Simulation summary

Within DFT-PBEsol, tetragonal Y7TaPd40Sn8 [I4/mmm, #139] is found to have a D_calc of 10.24 g/cm3, an E_hull (compound itself excluded from the hull) of 41 meV/atom and a DOS at the Fermi level of 0.17 per eV per atom.

In experiments on AlAs (F-43m), the bulk modulus is 77.9 GPa (zincblende). aluminium arsenide was studied in DFT (LDA), where its bulk modulus B_0 equals 76 GPa.

The (10-1) surface plane of triclinic RbSb2Se4 [P-1, #2] was studied in r2SCAN+rVV10, where its VBM depth below vacuum equals 4.19 eV.

Within DFT-r2SCAN, rhombohedral SrGa2Br6 [R3, #146] is found to have a bulk modulus B_0 of 4 GPa.

As measured, NbPd3 (I4/mmm) has a volume of 14.90 Å³/atom (diffraction). Within DFT-r2SCAN, D022 NbPd3 [I4/mmm] is found to have a mean atomic volume of 15.3 Å3/atom.

Within DD-r2SCANH with spin-orbit coupling, monoclinic BeSiAsP [Cc, #9] is found to have an offset of the lowest direct gap above the band gap computed with DD-r²SCANH of 0.00 eV.

The (201) surface plane of orthorhombic Hf2ZnAl5 [Pbam, #55] was studied in DFT-r2SCAN, where its specific surface energy equals 1.38 J m-2.

Within G0W0@r2SCAN, orthorhombic AlSiCN [Pmc2_1, #26] is found to have a calculated G₀W₀ quasiparticle band gap of 3.37 eV.

monoclinic La2NiS [C2/m, #12] was studied in r2SCAN+rVV10, where its formation enthalpy equals -1.22 eV per atom.

Within r2SCAN+rVV10, rhombohedral Ca3EuO4 [R-3m, #166] is found to have a mean atomic volume of 14.2 Å3/atom.

trigonal Ge3TeSe2 [P-3m1, #164] was studied in DFT-PBEsol, where its D_calc equals 5.64 g/cm3, its E_hull (compound itself excluded from the hull) equals 22 meV/atom and its DOS at the Fermi level equals 0.09 per eV per atom.

tetragonal SrCd15Zn16Se32 [I-4m2, #119] was studied in HSEsol, where its formation enthalpy equals -0.81 eV per atom.

The (01-12) surface of Ra5Ta4O15 [P-3m1] was studied in DFT-r2SCAN, where its specific surface energy equals 0.83 J m-2.

Within r2SCAN+rVV10, monoclinic ordered K0.5Na1.5Ga2Te3 [C2/m, #12] is found to have a shear elastic modulus of 15 GPa and a Young's modulus E of 37 GPa.

The (211) surface plane of cubic CoIr3 [Pm-3m, #221] was studied in DFT-r2SCAN, where its specific surface energy equals 2.79 J m-2.

A neutral missing O atom in ilmenite-type CoMnO3 (O-rich) was studied in r2SCAN+U, where its formation energy E_f equals 3.32 eV.